Computed values

zinc-blende GaAs (F-43m), +4.5% uniaxial strain along [001]
functional: r²SCANh
computed electronic band gap: 1.13 eV
experiment: unstrained GaAs (F-43m): band gap = 1.4 eV (300 K)

ScYInGa (P4mm), on the lattice of LaYInGa
functional: DFT-HSE06
computed electronic band gap: 0.00 eV

cubic NbCoSi (F-43m)
functional: DFT-PBEsol
volume per atom: 14.4 A^3/atom

AgIn (Cmcm)
functional: DFT-HSE06
volume per atom: 21.2 A^3/atom

LaSc2InN (P4/mmm)
functional: DFT-PBEsol
volume per atom: 20.5 A^3/atom

tetragonal Lu2NbVO8 (I-4)
functional: BEEF-vdW
enthalpy of formation: -3.11 eV per atom

monoclinic Zn3AsI3 (Pm)
functional: PET-OMAD-S (machine-learned potential)
compression modulus: 26 GPa

tetragonal barium metaniobate (BaNb2O6) (P4/mmm)
functional: DFT-HSE06
remark: doubtful
harmonic mean of the directional hole effective masses: 1.318 m_0

orthorhombic Ca3PbSe4 (Pmmm)
functional: DFT-HSE06
computed minimum direct band gap: 2.583 eV

orthorhombic vanadium pentoxide (Pmmn), +3% biaxial strain in the (100) plane, other dimensions held
functional: DFT-PBEsol
computed electronic band gap: 1.92 eV
experiment: unstrained V2O5 (orthorhombic Pmmn): optical gap = 2.08 eV (powder, 300 K, UV-vis diffuse reflectance)

cubic TiRhNiAl (F-43m)
functional: MACE-MPA-0 (machine-learned potential)
lowest q = 0 optical phonon frequency ν_opt (minus sign if imaginary): 139.8 cm⁻¹

Na3AsS4 (Pmn21)
functional: DFT-PBEsol
ΘD (elastic): 174.0 K

PdSnSb (F-43m)
functional: SCAN
mean density of states in a window of roughly ±0.2 eV centred on EF: 0.528 states/eV per atom
mean Fermi speed: 7.949 10⁵ m/s

cubic MgTiIrGa (F-43m)
functional: DFT-PBEsol
remark: doubtful
static k value: 37.2

orthorhombic Y4AsBi2Sb (Cmmm)
functional: DFT-r2SCAN
average nearest-neighbor distance around Bi (CN = 6): 3.088 Å

tetragonal NbRuRhAl (P4mm)
functional: DFT-PBEsol
ΘD (elastic): 432.0 K

stannite-type Cu2ZnGeTe4, -4.5% uniaxial strain along [110], other dimensions held
functional: MACE-MPA-0 (machine-learned potential)
remark: without LO-TO splitting
ω_max(Γ): 212 cm⁻¹

orthorhombic aluminum vanadate (AlVO4) (Cmcm)
functional: DFT-PBEsol
remark: doubtful
average electron effective mass: 2.26 m_0

alpha-germanium telluride, +0.5% biaxial strain in the (0001) plane
functional: DFT-r2SCAN
remark: without LO-TO splitting
ω_max(Γ): 154 cm⁻¹
experiment: unstrained GeTe (rhombohedral, R3m): highest zone-centre phonon = 122 cm⁻¹ (A1 mode, Raman)

hexagonal CaRu2Ga3 (P6/mmm)
functional: DFT-PBEsol
volume per atom: 17.1 A^3/atom

Mg2CdZnSe2S2 (C2)
functional: TASK
average electron effective mass: 0.26 m_0

rhombohedral Hg2Cu3S3Te2 (R3m)
functional: r²SCAN+D3(BJ)-ATM
mean density of states in a window of roughly ±0.2 eV centred on EF: 0.593 states/eV per atom

monoclinic Li6Au2IBr3 (C2)
functional: DFT (LDA)
computed minimum direct band gap: 2.258 eV

rhombohedral HgSc4As4Se (R3m)
functional: SCAN+rVV10
harmonic mean of the directional hole effective masses: 0.595 m_0